V$_7$TiO$_{16}$ [P1, #1] / r²SCAN / average distance d$_{avg}$ from V to the 6 nearest atoms 1.934 Å
Sr4YSe5 [I4/m], neutral Sr interstitial, 30-atom cell, from the pure elements / HSE06 (remark: doubtful: it includes the strain energy of another functional's geometry) / formation energy 5.1 eV
CuNi$_3$ [P4/mmm, #123] / mBEEF / near-Fermi-level density of states (DOS, window half-width ≈ 0.2 eV) 0.871 states/eV per atom / avg. Fermi velocity v$_F$ 3.299 10⁵ m/s / DOS spin polarization near E$_F$ -64.27 % / largest atomic spin magnetic moment 0.782 Bohr magnetons
ilmenite magnesium titanium trioxide, Ag on the Mg site (Ag$_{Mg}$), 1 in every 8 substituted / AM05 / total magnetization of the cell 0.999 Bohr magnetons / largest atomic spin magnetic moment 0.399 Bohr magnetons
Zr$_4$N$_3$ [I4/mmm, #139], neutral interstitial C (C$_{i}$), 35-atom supercell, N-rich conditions / MACE-MPA-0 (machine-learned potential) / formation energy -1.7 eV
Cu2SiS3 [Cmc21], Co substituting for Si, 16.7% Co / PBEsol (remark: doubtful: the moment doesn't fit the electron count, so bands are partly filled on this k-mesh) / total magnetization of the cell 1.873 Bohr magnetons / largest atomic spin magnetic moment 1.333 Bohr magnetons
AlAgPdHf [F-43m, #216], Sn on the Al site (Sn$_{Al}$), 1 in every 8 substituted / HSE06 / energy of substitution 0.2 eV
trilithium tantalate [C2/m, #12] / mBEEF / calculated E$_g$ (direct) 3.268 eV; vs experimental value: Li3TaO4 (alloy, Fm-3m): smallest direct gap 4.95 eV (diffuse reflectance)